{"formula": "ReIr5", "sg": "Cmmm", "xc": "r²SCAN+SOC", "V/N [Å³ per atom]": 14}
{"formula": "NaLi2BiBr6", "sg": "R-3", "case": "+0.75% biaxial strain in the (0001) plane", "xc": "GGA-PBEsol", "ε_s": 11}
{"formula": "Au3Ag", "sg": "Pmm2", "case": "at 4.5 GPa", "xc": "EAM (force field)", "remark": "without LO-TO splitting", "highest Γ-point phonon frequency [cm-1]": 162}
{"formula": "Mg6SeS5", "sg": "P-62m", "xc": "r²SCAN", "mean electronic dielectric constant ε_∞": 5.074, "isotropically averaged refractive index n(λ → ∞)": 2.252, "n_e − n_o": 0.002}
{"formula": "6H-Ba4Ta2O9", "sg": "P63/m", "xc": "r²SCAN", "calculated direct band gap [eV]": 4.592}
{"formula": "RbTlInNbTe4", "sg": "I222", "xc": "PBE0", "calculated VBM–CBM gap [eV]": 2.3}
{"formula": "CdHg2Zn2Se5", "sg": "I-4m2", "case": "-1% biaxial strain in the (001) plane", "xc": "r²SCAN", "lowest optical phonon frequency at Γ (imaginary shown as negative) [cm-1]": 18.92}
{"formula": "ordered AgZnAl0.5Ga0.5Te3", "sg": "P1", "case": "under 6 GPa", "xc": "GGA-PBEsol", "lowest optical phonon frequency at Γ (imaginary shown as negative) [cm-1]": 10.77}
{"formula": "indium vanadate", "sg": "I41/a", "xc": "HSE", "calculated VBM–CBM gap [eV]": 3.2}
{"formula": "BaYAgTe3", "sg": "Cmcm", "xc": "HSE", "calculated VBM–CBM gap [eV]": 1.4}
{"formula": "ordered Ta0.25Nb0.75B", "sg": "Cm", "xc": "PBEsol+DMFT", "largest lasting magnetic moment of any d shell in the paramagnetic regime [Bohr magnetons]": 0.057, "largest unscreened (instantaneous) d-shell local moment [Bohr magnetons]": 1.682, "quasiparticle mass enhancement": 1.051}
{"formula": "In4Ga2P3As3", "sg": "P3m1", "case": "under 4 GPa", "xc": "GGA-PBEsol", "lowest optical phonon frequency at Γ (imaginary shown as negative) [cm-1]": 27.61}
{"formula": "AuAl", "sg": "P6/mmm", "xc": "r²SCAN", "lowest optical phonon frequency at Γ (imaginary shown as negative) [cm-1]": -73.99}
{"formula": "ordered Al0.6Ga0.4Sb0.4As0.6", "sg": "Cm", "case": "(001) biaxial strain, ε = +1%", "xc": "GGA-PBEsol", "V/N [Å³ per atom]": 25}
{"formula": "BaBe2PAs", "sg": "I4mm", "xc": "GGA-PBEsol", "G_H [GPa]": 44.85, "Hill Young's modulus E_H [GPa]": 110.1, "c11 [GPa]": 147.1, "c12 [GPa]": 20.71, "c13 [GPa]": 40.28, "c33 [GPa]": 110.6}
{"formula": "Sc6CuP2", "sg": "P-62m", "xc": "HSE", "lowest optical phonon frequency at Γ (imaginary shown as negative) [cm-1]": 125.6}
{"formula": "Ba2CdF6", "sg": "Immm", "xc": "PBE0", "calculated VBM–CBM gap [eV]": 7.6}
{"formula": "indium monosulfide", "sg": "R-3m", "xc": "r²SCAN+D3(BJ)", "calculated direct band gap [eV]": 1.206, "experimental value": "InS (β, orthorhombic): smallest direct gap = 2.58 eV"}
{"formula": "CsAgF6", "sg": "R-3m", "case": "under 1.5 GPa", "xc": "LDA", "mean electronic dielectric constant ε_∞": 3.053, "isotropically averaged refractive index n(λ → ∞)": 1.747, "n_e − n_o": -0.073}
{"formula": "LiSnAs", "sg": "R-3m", "case": "-3% biaxial strain in the (10-10) plane, other dimensions held", "xc": "PET-OMAD-S (machine-learned potential)", "E_strain [meV atom⁻¹]": 12.04, "half-trace of the in-plane stress tensor (compression negative) [GPa]": -3.125}
{"formula": "L10 PtPd", "sg": "P4/mmm", "xc": "HSE", "calculated VBM–CBM gap [eV]": 0.0}
{"formula": "KBiS2", "sg": "P-3m1", "xc": "HSE", "lattice parameter along the a axis [Å]": 4.088, "c-axis lattice parameter [Å]": 7.613, "D_calc [g/cm^3]": 4.705, "avg. NN distance r_NN [Å]": 2.942}
{"formula": "Ga2NAs", "sg": "P3m1", "xc": "rMS-RPBEl", "V/N [Å³ per atom]": 17}
{"formula": "Ga2LuAlS6", "sg": "R3", "xc": "r²SCAN", "remark": "doubtful: two programs disagree under PBEsol", "avg. NN distance r_NN [Å]": 2.376}
{"formula": "cubic spinel cadmium indate", "xc": "GGA-PBEsol", "V/N [Å³ per atom]": 14, "experimental value": "volume = 13.75 Å³/atom (diffraction)"}
{"formula": "WP2", "sg": "Cmc21", "xc": "GGA-PBEsol", "electron-phonon interaction constant lambda": 0.199, "electronic mean free path at T = 300 K [nm]": 15.94}
{"formula": "NaLa2NbO6", "sg": "R3", "xc": "GGA-PBEsol", "c33 [GPa]": 73.80, "c44 [GPa]": 43.58, "Hill-averaged Poisson ratio": 0.232, "polycrystalline longitudinal sound velocity [km/s]": 4.717, "polycrystalline shear wave velocity [km/s]": 2.786, "elastic-constant Debye temperature T_D [K]": 381.0}
{"formula": "tetrapalladium sulfide", "sg": "P-421c", "case": "+3.6% strain applied along the [100] axis", "xc": "HSE03", "lowest optical phonon frequency at Γ (imaginary shown as negative) [cm-1]": 38.25}
{"formula": "MgB2C2", "sg": "Pnnm", "xc": "LDA", "V/N [Å³ per atom]": 9}
{"formula": "Li2SiSe2S", "sg": "Cc", "xc": "LDA", "remark": "doubtful: it includes the strain energy of another functional's geometry", "enthalpy of mixing ΔH_mix from the Cc end members Li2SiSe3 and Li2SiS3 [meV atom⁻¹]": -2.744}
{"formula": "WZrC2", "sg": "R-3m", "xc": "GGA-PBEsol", "calculated VBM–CBM gap [eV]": 0.0}
{"formula": "Pb2ZnO2BrCl", "sg": "Cm", "xc": "DD-r²SCANH", "calculated VBM–CBM gap [eV]": 4.0}